First-principles data

| crystal | space group | case | expt. | functional | remark | result |
|---|---|---|---|---|---|---|
| CuAl5 | P-3m1 | -4.5% uniaxial strain along [0001], other dimensions held | - | MACE-MPA-0 (machine-learned potential) | - | energy relative to the unstrained cell 12.11 meV/atom; uniaxial stress, positive in tension -5.961 GPa |
| Hf1 S2 Se2 W1 | - | two-dimensional crystal | - | DFT (PBEsol) | - | theoretical band gap 0.00 eV |
| L10 MnGa | P4/mmm, tetragonal | - | - | DFT (PBEsol) | - | density of states within about 0.2 eV of the Fermi level 0.462 states/eV per atom; mean Fermi velocity 5.264 10⁵ m/s; spin polarisation near the Fermi level -26.40 %; largest spin moment on one atom 2.374 μB |
| orthorhombic O4 Ru1 W1 | Cmmm, orthorhombic | under 8 GPa | - | DFT (PBEsol) | doubtful | lattice constant a 6.718 Å; lattice constant b 6.787 Å |
| Na3CoO3 | I-43m | -1.5% uniaxial strain along [001] | unstrained Na3CoO3 (P-1): volume = 13.78 Å³/atom (diffraction) | SevenNet-l3i5 (machine-learned potential) | - | volume 15.6 Å³ per atom |
| hexagonal S2 Sn1 | P6$_{2}$22, hexagonal | - | S2 Sn1 (CdI2 type, P-3m1): band gap = 2.22 eV (single crystal, 300 K, indirect, allowed transitions, optical absorption) | HSE06@PBE | - | theoretical band gap 1.87 eV |
| monoclinic S3 Se5 Sn3 Zr1 | Pm, monoclinic | - | - | PET-OMat-S+D3(BJ) (machine-learned potential) | - | formation energy -0.67 eV per atom |
| monoclinic Ge1 O2 | C2/c, monoclinic | - | - | DFT (PBEsol) | - | mean distance from the Ge site to its 4 nearest neighbours 1.746 Å |
| orthorhombic Mo2 Ta1 | Fmmm, orthorhombic | under biaxial strain of +1.5% in the (001) plane | - | DFT (PBE) | - | density of states within about 0.2 eV of the Fermi level 0.546 states/eV per atom; energy relative to the unstrained cell 7.931 meV/atom; mean in-plane stress, positive in tension 5.038 GPa |
| monoclinic Ag2 Cu1 Sn1 | P2$_{1}$/m, monoclinic | uniaxially strained by +1% along [001], zero transverse strain | - | DFT (PBEsol) | - | mean distance to the nearest neighbour 2.745 Å; shortest distance from Cu to its first shell of neighbours 2.702 Å; longest distance from Cu to its first shell of neighbours 3.055 Å |
| orthorhombic Cr1 F5 Ga1 | Immm, orthorhombic | - | - | DFT (PBE) | - | theoretical band gap 0.00 eV |
| rhombohedral Cr1 K1 Se2 | R$\bar{3}$m, rhombohedral | under biaxial strain of +0.5% in the (0001) plane | unstrained Cr1 K1 Se2 (R-3m): saturation moment per atom = 0.6825 μB (in a saturating field, 2 K, vibrating-sample magnetometry) | PW91 | - | net magnetic moment 0.75 μB per atom |
| Be2Zn3S3Se2 | R3m | - | - | WC | - | formation energy -0.72 eV per atom |
| monoclinic Pt1 S4 Sn1 | C2/m, monoclinic | - | - | optB88-vdW | - | volume 21.5 Å³ per atom |
| Ba3SrO2I4 | Cm | - | - | MACE-MPA-0 (machine-learned potential) | - | volume 36.2 Å³ per atom |
| ZrSi7C8 | P3m1 | on the lattice of GeSi7C8 | - | GFN1-xTB (tight binding) | - | mean electron effective mass 4.20 electron masses |